First-principles data

When θ-CuGa2 (under biaxial strain of +1.5% in the (001) plane) is calculated with PET-OMat-S (machine-learned potential), the energy relative to the unstrained cell is 2.375 meV/atom and the mean in-plane stress, positive in tension is 1.545 GPa.
When GeSnSe4 in Imma (on the lattice of TiSnSe4) is calculated with r²SCAN, the density of states within about 0.4 eV of the Fermi level is 0.158 states/eV per atom.
We ran PBE on Au2PbP2 in Cmcm and found that its lattice constant a is 3.306 Å, its lattice constant b is 11.54 Å, its lattice constant c is 11.34 Å, its density is 10.18 g/cm³ and its mean distance to the nearest neighbour is 2.424 Å. Experimentally, it has a = 3.236, b = 11.371, c = 11.218 Å (diffraction, on the paper's own axes).
We ran PBEsol on BGe2Nb in No. 160 and found that its energy of formation is 0.11 eV/atom.
We ran PBE on ordered Sn0.5Si0.5O2 in No. 65 and found that its lowest optical phonon at the zone centre (negative if imaginary) is 142.6 cm⁻¹.
We ran PBE on Pb4SSeTe2 in No. 123 (remark: doubtful: it includes the strain energy of another functional's geometry) and found that its energy of formation is -0.42 eV/atom.
We ran HSE06 on ScGaSb2 in P3m1 and found that its calculated smallest direct gap is 1.213 eV.
When ordered HgS0.5Te0.5 in No. 156 (under biaxial strain of +1% in the (0001) plane) is calculated with r²SCAN, the energy relative to the unstrained cell is 1.407 meV/atom and the mean in-plane stress, positive in tension is 0.744 GPa.
We ran r²SCAN+rVV10 on TaWSSe3 in P3m1 (+1.5% biaxial strain in the (0001) plane, other dimensions held) and found that its calculated band gap is 0.00 eV.
When CdGa2Li4Pd in No. 160 is calculated with PET-OMAD-S (machine-learned potential), the bulk modulus is 57 GPa.
When NiPt in No. 187 is calculated with PBE, the density of states within about 0.2 eV of the Fermi level is 1.774 states/eV per atom, the mean Fermi velocity is 2.460 10⁵ m/s, the spin polarisation near the Fermi level is -75.72 % and the largest spin moment on one atom is 0.856 μB. As measured, Ni0.5Pt0.5 (alloy, Fm-3m) has an ordered moment of 0.28 μB (for Ni, magnetic diffuse neutron scattering).
When antifluorite magnesium silicide is calculated with optB88-vdW, the Poisson's ratio (Hill average) is 0.176, the longitudinal speed of sound in a polycrystal is 7.898 km/s, the transverse speed of sound in a polycrystal is 4.954 km/s and the elastic Debye temperature is 582.0 K. In the lab, it shows a Poisson's ratio of 0.18 and a Debye temperature of 398 K.
When Bi2O6PbSn in No. 123 (under 1.5 GPa) is calculated with CHGNet 0.3.0 (machine-learned potential), the volume is 16.3 Å³/atom.
When hafnium carbide in No. 186 is calculated with PBE0@PBE, the calculated smallest direct gap is 2.234 eV.
When BiNb2S4Sb in No. 164 is calculated with PET-OMAD-S (machine-learned potential) (remark: without LO-TO splitting), the top optical phonon is 411 cm-1.
When Ca2NaO6Os in No. 225 is calculated with r²SCAN, the energy of formation is -1.99 eV/atom.